DFT results

According to BEEF-vdW, tetragonal Ba3PtO4 [#139] (+1% biaxial strain in the (001) plane) has an atomic volume of 19.2 A^3/atom.
According to WC, trigonal Al2BAs3 [#156] has an atomic volume of 19.8 A^3/atom.
According to PET-OMAD-S (machine-learned potential), cubic SnSi3Ge4 [#215] has an atomic volume of 22.9 A^3/atom.
At the HSE06 level, tetragonal NaNbO3 [#99] shows an atomic volume of 12.4 A^3/atom. Experimentally, NaNbO3 (Pbcm) has a volume of 11.88 Å³/atom (diffraction).
At the r2SCAN level, orthorhombic PrIrPt [#74] shows an atomic volume of 18.9 A^3/atom.
According to r2SCAN, Mg3ZnO4 [I-42m] has an atomic volume of 11.8 A^3/atom.
At the r2SCAN level, Y2Sc3In2N7 [R3m] (-4.5% biaxial strain in the (0001) plane) shows an atomic volume of 11.8 A^3/atom.
At the LAK level, Sc4InN2S [P-6m2] shows an atomic volume of 16.4 A^3/atom.
At the r2SCAN level, V2PdC [R3m] shows an atomic volume of 11.7 A^3/atom.
According to r2SCAN, rhombohedral ZnCrF6 [#148] (+1.2% uniaxial strain along [0001]) has an atomic volume of 11.9 A^3/atom.
At the PET-OMat-S (machine-learned potential) level, PtNiCuAl3 [P4mm] shows an atomic volume of 13.4 A^3/atom.
According to PBEsol, orthorhombic AgAlSeTe [#24] has an atomic volume of 26.9 A^3/atom.